L10 NiFe [P4/mmm], +5.4% shear strain between [110] and [001] / r²SCAN / net magnetic moment 1.75 μB per atom [measured: unstrained Fe0.5Ni0.5 (alloy, Fm-3m): saturation moment per atom 1.56 μB (single crystal, 300 K, disordered, volume magnetization)]
CoPtNi$_2$Al$_4$ [I4/mmm, #139], -1.5% equibiaxial strain in (001) / revPBE / net magnetic moment 0.13 μB per atom
Hf$_3$CrN$_4$ [Pm-3m, #221] / HSE06 / net magnetic moment 0.47 μB per atom
FeCoNi$_2$ [Pmma, #51], -1.6% equibiaxial strain in (001) / PBEsol / net magnetic moment 1.34 μB per atom
MnAu [Pm-3m, #221], +1% axial strain along [001] at fixed cross-section / r²SCAN / net magnetic moment 0.00 μB per atom
Li$_2$MgMn$_3$O$_8$ [R-3m, #166], -1.6% equibiaxial strain in (0001) / PBEsol / net magnetic moment 0.64 μB per atom [measured: Li2MgMn3O8 (P4332): net moment 0.643 μB/atom (roughly, at 1.8 K, by magnetisation measurements, on a polycrystal)]
ScBiFe$_2$O$_6$ [R3, #146], moments aligned ferromagnetically / AM05 / net magnetic moment 0.60 μB per atom
Mn$_3$Ni$_3$Sn$_2$ [Pm, #6] / PBE / net magnetic moment 0.56 μB per atom [measured: Ni1.5Mn1.5Sn (alloy, Fm-3m): saturation moment per atom 1 μB (3 K, SQUID M(H) extrapolated from 7 T to zero field)]
calcium ruthenium tin oxide Ca₂RuSnO₆ [P4/mmm] / PBE / net magnetic moment 0.19 μB per atom
CaOsS$_3$ [Pm-3m, #221] / TPSS / net magnetic moment 0.43 μB per atom
CrMnV2O8 [C2/m], +1% biaxial strain in the (001) plane, other dimensions held / LDA / net magnetic moment 0.58 μB per atom
CrNbN2 [P4/mmm], spins alternating (110) planes / PBEsol / net magnetic moment 0.00 μB per atom
Mn$_2$AuAl [Pmmm, #47], (001) biaxial strain, ε$_∥$ = +1.5%, ε$_⊥$ = 0 / r²SCAN / net magnetic moment 1.80 μB per atom
Mn3Pt [P-4m2] / r²SCAN / net magnetic moment 0.00 μB per atom
Ba$_2$FeTaO$_6$ [P4/mmm, #123] / vdW-DF-cx (remark: not the ground state) / net magnetic moment 0.43 μB per atom
MoSeO$_4$ [P2/m, #10], under 2.5 GPa / LDA / net magnetic moment 0.00 μB per atom
GaCrO$_3$ [R3c, #161] / LDA / net magnetic moment 0.60 μB per atom
VNiSi [F-43m, #216], +4.5% equibiaxial strain in (111) / PBE / net magnetic moment 0.32 μB per atom
W$_2$TiVO$_8$ [Immm, #71], (001) biaxial strain, ε$_∥$ = +2.4%, ε$_⊥$ = 0 / r²SCAN (remark: not the ground state) / net magnetic moment 0.25 μB per atom
CrVO4-type PVO$_4$, under uniaxial strain of -1.2% in the [100] direction / PBEsol (remark: not the ground state) / net magnetic moment 0.33 μB per atom
MnCoAgSn [F-43m, #216], under uniaxial strain of -0.8% in the [111] direction / PBEsol / net magnetic moment 1.05 μB per atom
SrLu$_2$MnF$_{10}$ [I4/mmm, #139] / r²SCAN / net magnetic moment 0.36 μB per atom
rock-salt ErSb [Fm-3m], +2% biaxial strain in the (111) plane, other dimensions held / RPBE / net magnetic moment 1.39 μB per atom
WTi$_3$O$_8$ [C2/m, #12] / PBE / net magnetic moment 0.10 μB per atom
Tl$_2$DyCuCl$_6$ [Fm-3m, #225] / LDA / net magnetic moment 0.50 μB per atom
Fe7Pt8Ni [Cmmm], at 4 GPa / PBEsol / net magnetic moment 1.44 μB per atom
RbCuMnS$_2$ [I-4m2, #119], +1% equibiaxial strain in (100) / vdW-DF-cx / net magnetic moment 0.00 μB per atom
Rb$_2$Mn$_3$GeAs$_4$ [C222, #21] / PBE / net magnetic moment 0.50 μB per atom
Mn3Se2 [P4mm], +6.75% shear strain between [100] and [001] / WC / net magnetic moment 1.50 μB per atom
CdCuO$_2$ [R3m, #160], under uniaxial strain of -0.5% in the [0001] direction / optB86b-vdW / net magnetic moment 0.00 μB per atom
MnP-type FeP [Pnma, #62], +4.5% equibiaxial strain in (001) / PBEsol / net magnetic moment 0.00 μB per atom
LiMn2Te4 [Fd-3m] / rSCAN / net magnetic moment 1.00 μB per atom